2H-ScCuO2, -0.75% strain applied along the [0001] axis
functional: r2SCAN
computed E_g (direct): 2.636 eV
experiment: unstrained ScCuO2 (3-layer polytype, R-3m): optical gap 3.88 eV (powder, UV-vis absorption spectra)

KIF in I4/mmm
functional: HSE06
computed E_g (direct): 2.470 eV
elastic stiffness constant C11: 35.38 GPa
elastic stiffness constant C12: 3.51 GPa
elastic stiffness constant C13: 12.45 GPa
elastic stiffness constant C33: 59.96 GPa
elastic stiffness constant C44: -1.47 GPa

Ti2Sn in P6_3/mmc, ε_biax = -2.4% in the (10-10) plane
functional: PBEsol
volume per atom: 17 Å³ per atom
experiment: unstrained Ti2Sn (P63/mmc): volume 17.81 Å³/atom (diffraction)

cubic double perovskite strontium chromium rhenium oxide
functional: PBEsol
remark: doubtful
net magnetization: 0.1 Bohr magnetons per atom
experiment: Sr2CrReO6 (Fm-3m): saturation moment per atom 0.129 μB (film, magnetometry)

ScRhPtSn in I-4m2
functional: LDA (VWN)
average electron speed at the Fermi level: 2.709 10⁵ m/s

Ag2Ge4O9 in Pca2_1
functional: HISS
computed E_g (direct): 3.163 eV
hole effective mass (harmonic mean over directions): 8.717 m0

Pt5SSe4Te5 in P3m1, +0.5% biaxial strain in the (0001) plane
functional: HSE06+D3(BJ)
computed E_g: 0.0 eV

Cd4SnSe5 in I4/mmm
functional: MACE-MPA-0 (machine-learned potential)
volume per atom: 24 Å³ per atom

NbVPt14 in P-1
functional: SevenNet-0 (machine-learned potential)
volume per atom: 16 Å³ per atom

bismuth tungstate in C2/m, -4.5% strain applied along the [010] axis
functional: HSE06
computed E_g (direct): 3.218 eV

ReMoPAs3 in Cm
functional: HSE06
computed E_g: 0.0 eV

carbon monoxide in Pnma, at a pressure of 0.5 GPa
functional: r2SCAN+D3(BJ)
median optical excitation energy: 10.94 eV